Calculated properties

Crystal	Symmetry	Functional	Result	experiment
Sc2Au intermetallic	P-62m	DFT-r2SCAN	free-carrier plasma energy without interband screening 1.97 eV; lowest principal unscreened plasma frequency 1.85 eV; lowest plasmon frequency 12.83 eV; LSPR quality factor −ε′/ε″ (λ = 633 nm) 0.27; total solar absorptance of an opaque surface 48 %; visible light transmission (VLT) through a 10 nm film 39 %	-
strontium nickel bismuth antimonide Sr2Ni4BiSb3	P-4m2	DFT-r2SCAN	free-carrier plasma energy without interband screening 3.54 eV; lowest principal unscreened plasma frequency 2.27 eV; lowest plasmon frequency 14.11 eV; LSPR quality factor −ε′/ε″ (λ = 633 nm) 0.32; total solar absorptance of an opaque surface 45 %; visible light transmission (VLT) through a 10 nm film 49 %	-
Sc3Rh2Au intermetallic	P4/mmm	DFT-r2SCAN	free-carrier plasma energy without interband screening 5.22 eV; lowest principal unscreened plasma frequency 4.73 eV; lowest plasmon frequency 11.29 eV; LSPR quality factor −ε′/ε″ (λ = 633 nm) 0.64; total solar absorptance of an opaque surface 40 %; visible light transmission (VLT) through a 10 nm film 51 %	-
La3In intermetallic	I4/mmm	DFT-r2SCAN	free-carrier plasma energy without interband screening 3.86 eV; lowest principal unscreened plasma frequency 3.72 eV; lowest plasmon frequency 9.80 eV; LSPR quality factor −ε′/ε″ (λ = 633 nm) 0.51; total solar absorptance of an opaque surface 33 %; visible light transmission (VLT) through a 10 nm film 20 %	-
NiIr2Pt intermetallic	Pmm2	DFT-r2SCAN	free-carrier plasma energy without interband screening 5.87 eV; lowest principal unscreened plasma frequency 5.10 eV; LSPR quality factor −ε′/ε″ (λ = 633 nm) 0.77; total solar absorptance of an opaque surface 22 %; visible light transmission (VLT) through a 10 nm film 11 %; hyperbolic bandwidth 0.00 eV	-
NbCoAl5 intermetallic	P4/mmm	DFT-r2SCAN	free-carrier plasma energy without interband screening 4.89 eV; lowest principal unscreened plasma frequency 3.82 eV; lowest plasmon frequency 17.60 eV; total solar absorptance of an opaque surface 46 %; visible light transmission (VLT) through a 10 nm film 29 %; hyperbolic bandwidth 0.00 eV	-
HfTa3Mn4 intermetallic	P4/mmm	DFT-r2SCAN	free-carrier plasma energy without interband screening 4.61 eV; lowest principal unscreened plasma frequency 4.22 eV; lowest plasmon frequency 21.73 eV; total solar absorptance of an opaque surface 45 %; visible light transmission (VLT) through a 10 nm film 12 %; hyperbolic bandwidth 0.00 eV	-
Ta3Ru2Pt intermetallic	Pmma	DFT-r2SCAN	free-carrier plasma energy without interband screening 4.41 eV; lowest principal unscreened plasma frequency 3.70 eV; lowest plasmon frequency 14.83 eV; total solar absorptance of an opaque surface 41 %; visible light transmission (VLT) through a 10 nm film 17 %; hyperbolic bandwidth 0.00 eV	-
BaPd4In2 intermetallic	I4/mcm	DFT-r2SCAN	free-carrier plasma energy without interband screening 4.03 eV; lowest principal unscreened plasma frequency 3.60 eV; lowest plasmon frequency 18.25 eV; LSPR quality factor −ε′/ε″ (λ = 633 nm) 0.32; total solar absorptance of an opaque surface 41 %; visible light transmission (VLT) through a 10 nm film 36 %	-
SrCaPtAu intermetallic	F-43m	DFT-r2SCAN	free-carrier plasma energy without interband screening 5.56 eV; lowest plasmon frequency 10.03 eV; total solar absorptance of an opaque surface 43 %; visible light transmission (VLT) through a 10 nm film 27 %; average interband contribution to Im(ε) in the 800–2500 nm range 2.6	-
hafnium tantalum carbide HfTaC	P3m1	DFT-r2SCAN	free-carrier plasma energy without interband screening 4.31 eV; lowest plasmon frequency 20.97 eV; total solar absorptance of an opaque surface 52 %; visible light transmission (VLT) through a 10 nm film 27 %; hyperbolic bandwidth 0.00 eV; average interband contribution to Im(ε) in the 800–2500 nm range 16	-
cerium magnesium phosphide CeMg2P2	P-3m1	DFT-r2SCAN	free-carrier plasma energy without interband screening 2.51 eV; lowest plasmon frequency 14.86 eV; total solar absorptance of an opaque surface 65 %; visible light transmission (VLT) through a 10 nm film 73 %; average interband contribution to Im(ε) in the 800–2500 nm range 11	-
HoCd3 intermetallic	Cmcm	DFT-r2SCAN	free-carrier plasma energy without interband screening 4.78 eV; lowest principal unscreened plasma frequency 4.05 eV; lowest plasmon frequency 10.58 eV; LSPR quality factor −ε′/ε″ (λ = 633 nm) 0.52; total solar absorptance of an opaque surface 36 %; visible light transmission (VLT) through a 10 nm film 29 %	-
HfNb11 intermetallic	Cmmm	DFT-r2SCAN	free-carrier plasma energy without interband screening 6.14 eV; lowest principal unscreened plasma frequency 5.62 eV; lowest plasmon frequency 10.37 eV; LSPR quality factor −ε′/ε″ (λ = 633 nm) 0.32; total solar absorptance of an opaque surface 30 %; visible light transmission (VLT) through a 10 nm film 26 %	-
A15 V3Si	-	DFT-r2SCAN	free-carrier plasma energy without interband screening 3.46 eV; total solar absorptance of an opaque surface 38 %; visible light transmission (VLT) through a 10 nm film 15 %; average interband contribution to Im(ε) in the 800–2500 nm range 46	plasma energy = 3.4 eV (Drude fit to optical constants)
LaMn2Ir3 intermetallic	P6/mmm	DFT-r2SCAN	free-carrier plasma energy without interband screening 4.18 eV; lowest principal unscreened plasma frequency 3.69 eV; lowest plasmon frequency 10.12 eV; LSPR quality factor −ε′/ε″ (λ = 633 nm) 0.24; total solar absorptance of an opaque surface 37 %; visible light transmission (VLT) through a 10 nm film 19 %	-
Y2ZrIr4Ga3 intermetallic	P-4m2	DFT-r2SCAN	free-carrier plasma energy without interband screening 3.12 eV; lowest principal unscreened plasma frequency 2.03 eV; lowest plasmon frequency 14.67 eV; total solar absorptance of an opaque surface 48 %; visible light transmission (VLT) through a 10 nm film 26 %; hyperbolic bandwidth 0.00 eV	-
nickel gallium phosphide Ni5GaP2	Immm	DFT-r2SCAN	free-carrier plasma energy without interband screening 4.60 eV; lowest principal unscreened plasma frequency 3.91 eV; lowest plasmon frequency 20.24 eV; LSPR quality factor −ε′/ε″ (λ = 633 nm) 0.53; total solar absorptance of an opaque surface 37 %; visible light transmission (VLT) through a 10 nm film 36 %	-
Ba2Au3Zn intermetallic	Fmmm	DFT-r2SCAN	free-carrier plasma energy without interband screening 4.12 eV; lowest principal unscreened plasma frequency 3.05 eV; lowest plasmon frequency 7.22 eV; LSPR quality factor −ε′/ε″ (λ = 633 nm) 0.21; total solar absorptance of an opaque surface 45 %; visible light transmission (VLT) through a 10 nm film 37 %	-
Co5Zn4	I4/mmm	DFT-r2SCAN	free-carrier plasma energy without interband screening 5.73 eV; lowest plasmon frequency 14.17 eV; LSPR quality factor −ε′/ε″ (λ = 633 nm) 0.38; total solar absorptance of an opaque surface 35 %; visible light transmission (VLT) through a 10 nm film 28 %; hyperbolic bandwidth 0.00 eV	-
zirconium arsenide ZrAs2	Pnma	DFT-r2SCAN	free-carrier plasma energy without interband screening 1.84 eV; lowest principal unscreened plasma frequency 1.18 eV; lowest plasmon frequency 18.87 eV; total solar absorptance of an opaque surface 48 %; visible light transmission (VLT) through a 10 nm film 19 %; hyperbolic bandwidth 0.00 eV	-
palladium bismuth selenide Pd6BiSe2	I4mm	DFT-r2SCAN	free-carrier plasma energy without interband screening 3.55 eV; lowest principal unscreened plasma frequency 1.42 eV; LSPR quality factor −ε′/ε″ (λ = 633 nm) 0.24; total solar absorptance of an opaque surface 40 %; visible light transmission (VLT) through a 10 nm film 27 %; hyperbolic bandwidth 0.00 eV	-
Mg2Cu5Ga4	Fmmm	DFT-r2SCAN	free-carrier plasma energy without interband screening 5.22 eV; lowest principal unscreened plasma frequency 4.54 eV; lowest plasmon frequency 13.28 eV; LSPR quality factor −ε′/ε″ (λ = 633 nm) 0.72; total solar absorptance of an opaque surface 30 %; visible light transmission (VLT) through a 10 nm film 20 %	-
BaAg2Zn4 intermetallic	I4/mmm	DFT-r2SCAN	free-carrier plasma energy without interband screening 4.68 eV; lowest principal unscreened plasma frequency 4.56 eV; lowest plasmon frequency 10.58 eV; LSPR quality factor −ε′/ε″ (λ = 633 nm) 0.16; total solar absorptance of an opaque surface 35 %; visible light transmission (VLT) through a 10 nm film 17 %	-